| compound | symmetry | system | theory | remark | result | lab value |
|---|---|---|---|---|---|---|
| SnSi2Ge3 | I-4m2, tetragonal | - | MACE-MPA-0 (machine-learned potential) | - | VRH shear modulus G 28.15 GPa; Hill Young's modulus EH 73.61 GPa; elastic stiffness constant C11 106.8 GPa; elastic stiffness constant C12 35.67 GPa; elastic stiffness constant C13 50.68 GPa; elastic stiffness constant C33 86.38 GPa | - |
| Zn5STe4 | R3m, rhombohedral | - | Stillinger-Weber (force field) | - | VRH shear modulus G 26.77 GPa; Hill Young's modulus EH 71.15 GPa; elastic stiffness constant C11 115.5 GPa; elastic stiffness constant C12 57.03 GPa; elastic stiffness constant C13 45.31 GPa; elastic stiffness constant C33 101.3 GPa | - |
| lead selenide PbSe | I4/mmm, tetragonal | - | rVV10 | - | VRH shear modulus G 27.37 GPa; Hill Young's modulus EH 69.18 GPa; Poisson's ratio (Hill) 0.264 | PbSe (Fm-3m): Poisson's ratio 0.29 (300 K, ultrasonic pulse-echo); PbSe (clausthalite, Fm-3m): shear modulus 25.9 GPa; PbSe (rock salt, Fm-3m): Young's modulus 65.2 GPa (ultrasonic sound velocity) |
| intermetallic Ni2In2Bi | P3m1, trigonal | - | PET-OMat-S (machine-learned potential) | - | VRH shear modulus G 10.35 GPa; Hill Young's modulus EH 29.62 GPa; elastic stiffness constant C11 114.1 GPa; elastic stiffness constant C12 62.88 GPa; elastic stiffness constant C13 60.98 GPa; elastic stiffness constant C33 70.73 GPa | - |
| hexagonal CdSe | - | - | MACE-MPA-0+D3(BJ) (machine-learned potential) | - | VRH shear modulus G 11.58 GPa; Hill Young's modulus EH 31.96 GPa; elastic stiffness constant C11 59.68 GPa; elastic stiffness constant C12 39.04 GPa; elastic stiffness constant C13 31.31 GPa; elastic stiffness constant C33 75.14 GPa | shear modulus 15.3 GPa, Young's modulus 42 GPa, C11 70.46 GPa (hexagonal, single crystal, 298 K), C12 46.1 GPa, C13 38.9 GPa (hexagonal, single crystal, 298 K), C33 83.6 GPa (hexagonal) |
| barium tin oxide BaSnO3 | Pm-3m, cubic | using the BaFeO3 cell parameters | r2SCAN | - | VRH shear modulus G 150.5 GPa; Hill Young's modulus EH 386.6 GPa; elastic stiffness constant C11 542.8 GPa; elastic stiffness constant C12 177.2 GPa; elastic stiffness constant C44 132.1 GPa | unstrained BaSnO3 (Pm-3m): shear modulus 99.9 GPa (polycrystal, 95% dense, ultrasonic pulse-echo); unstrained BaSnO3 (cubic, Pm-3m): Young's modulus 244 GPa (ceramic) |
| hexagonal BaI2 | - | - | PBEsol | - | VRH shear modulus G 10.52 GPa; Hill Young's modulus EH 27.77 GPa; elastic stiffness constant C11 40.12 GPa; elastic stiffness constant C12 22.41 GPa; elastic stiffness constant C13 19.08 GPa | - |
| CdZn4S5 | R3m | - | PET-MAD-S 1.6 (machine-learned potential) | - | VRH shear modulus G 28.09 GPa; Hill Young's modulus EH 74.44 GPa; elastic stiffness constant C11 109.3 GPa; elastic stiffness constant C12 53.37 GPa; elastic stiffness constant C13 44.18 GPa; elastic stiffness constant C33 136.5 GPa | - |
| rocksalt CdS | - | - | r2SCAN | - | VRH shear modulus G 37.19 GPa; Hill Young's modulus EH 96.99 GPa; elastic stiffness constant C11 134.6 GPa; elastic stiffness constant C12 56.48 GPa; elastic stiffness constant C44 35.98 GPa | CdS (P63mc): shear modulus 15 GPa, Young's modulus 45 GPa |
| D023 HfAl3 | - | - | PET-OMat-S (machine-learned potential) | - | VRH shear modulus G 69.56 GPa; Hill Young's modulus EH 170.6 GPa; elastic stiffness constant C11 187.1 GPa; elastic stiffness constant C12 69.79 GPa; elastic stiffness constant C13 61.85 GPa; elastic stiffness constant C33 175.2 GPa | - |
| In4Sb3P | P-43m, cubic | - | PBEsol | - | VRH shear modulus G 22.24 GPa; Hill Young's modulus EH 57.70 GPa; elastic stiffness constant C11 67.65 GPa; elastic stiffness constant C12 37.29 GPa; elastic stiffness constant C44 28.73 GPa; Poisson's ratio (Hill) 0.297 | - |
| Li8TiGeO8 | Amm2, orthorhombic | - | SevenNet-0 (machine-learned potential) | - | VRH shear modulus G 40.87 GPa; Hill Young's modulus EH 104.3 GPa; Poisson's ratio (Hill) 0.276; isotropic aggregate VP 6.912 km s⁻¹; S-wave velocity of the polycrystalline material 3.844 km s⁻¹; elastic-constant Debye temperature TD 588.9 K | - |
| SiSSe | P3m1, trigonal | - | MACE-MPA-0+D3(BJ) (machine-learned potential) | - | VRH shear modulus G 21.73 GPa; Hill Young's modulus EH 56.61 GPa; elastic stiffness constant C11 158.6 GPa; elastic stiffness constant C12 56.75 GPa; elastic stiffness constant C13 9.51 GPa; elastic stiffness constant C33 49.56 GPa | - |
| barium niobium tin oxide Ba3Nb2SnO9 | Cmmm, orthorhombic | - | SevenNet-l3i5 (machine-learned potential) | - | VRH shear modulus G 74.91 GPa; Hill Young's modulus EH 191.6 GPa; Poisson's ratio (Hill) 0.279; isotropic aggregate VP 6.112 km s⁻¹; S-wave velocity of the polycrystalline material 3.385 km s⁻¹; elastic-constant Debye temperature TD 459.7 K | - |
| europium silver oxide EuAgO2 | R-3m, rhombohedral | - | SevenNet-l3i5 (machine-learned potential) | - | VRH shear modulus G 22.19 GPa; Hill Young's modulus EH 61.55 GPa; elastic stiffness constant C11 124.6 GPa; elastic stiffness constant C12 57.76 GPa; elastic stiffness constant C13 69.07 GPa; elastic stiffness constant C33 201.7 GPa | - |
| indium gallium aluminum phosphide InGaAlP3 | Imm2, orthorhombic | - | PET-OMAD-S (machine-learned potential) | - | VRH shear modulus G 36.34 GPa; Hill Young's modulus EH 93.79 GPa; Poisson's ratio (Hill) 0.290; calculated Vickers hardness (empirical relation) 5.488 GPa; isotropic aggregate VP 5.653 km s⁻¹; S-wave velocity of the polycrystalline material 3.073 km s⁻¹ | - |
| bismuth tantalum bromide BiTaBr8 | P2/m, monoclinic | - | PBE+D3(BJ) | - | VRH shear modulus G 7.67 GPa; Hill Young's modulus EH 19.58 GPa; Poisson's ratio (Hill) 0.277 | - |
| intermetallic Co6PdNi | Pm, monoclinic | - | EAM (force field) | - | VRH shear modulus G 58.77 GPa; Hill Young's modulus EH 158.5 GPa; Poisson's ratio (Hill) 0.348; isotropic aggregate VP 5.243 km s⁻¹; S-wave velocity of the polycrystalline material 2.528 km s⁻¹; elastic-constant Debye temperature TD 372.6 K | - |
| cadmium zinc tin oxide CdZnSn2O6 | R3, rhombohedral | - | MACE-MPA-0+D3(BJ) (machine-learned potential) | - | VRH shear modulus G 43.14 GPa; Hill Young's modulus EH 117.6 GPa; elastic stiffness constant C11 264.0 GPa; elastic stiffness constant C12 136.2 GPa; elastic stiffness constant C13 87.36 GPa; elastic stiffness constant C33 179.8 GPa | - |
| yttrium scandium silicide YScSi | I4/mmm, tetragonal | - | PET-OMat-S (machine-learned potential) | - | VRH shear modulus G 46.12 GPa; Hill Young's modulus EH 113.3 GPa; elastic stiffness constant C11 113.2 GPa; elastic stiffness constant C12 46.58 GPa; elastic stiffness constant C13 39.60 GPa; elastic stiffness constant C33 151.1 GPa | - |
| rocksalt ZnO | Fm-3m, cubic | - | SevenNet-l3i5+D3(BJ) (machine-learned potential) | - | VRH shear modulus G 66.09 GPa; Hill Young's modulus EH 176.6 GPa; relative energy vs. the wurtzite polymorph 95.47 meV/atom | ZnO (P63mc): Young's modulus 125 GPa (ceramic, approximate, extrapolated to zero porosity, ultrasonic velocity); ZnO (wurtzite, P63mc): shear modulus 44 GPa (ceramic) |
| WTeO6 | P4mm, tetragonal | - | PET-OMat-S (machine-learned potential) | doubtful | VRH shear modulus G 147.7 GPa; Hill Young's modulus EH 355.2 GPa; Γ-point frequency of the computational cell's topmost phonon branch 1026 1/cm; Poisson's ratio (Hill) 0.203; isotropic aggregate VP 8.119 km s⁻¹; S-wave velocity of the polycrystalline material 4.958 km s⁻¹ | - |
| PdNiZnAg | Cm | - | SevenNet-l3i5 (machine-learned potential) | - | VRH shear modulus G 36.98 GPa; Hill Young's modulus EH 101.2 GPa; Poisson's ratio (Hill) 0.369; isotropic aggregate VP 4.309 km s⁻¹; S-wave velocity of the polycrystalline material 1.965 km s⁻¹; elastic-constant Debye temperature TD 269.4 K | - |
| Nb2Si3C5 | R3m, rhombohedral | - | MACE-MPA-0 (machine-learned potential) | - | VRH shear modulus G 37.64 GPa; Hill Young's modulus EH 105.8 GPa; elastic stiffness constant C11 296.2 GPa; elastic stiffness constant C12 118.7 GPa; elastic stiffness constant C13 118.1 GPa; elastic stiffness constant C33 385.7 GPa | - |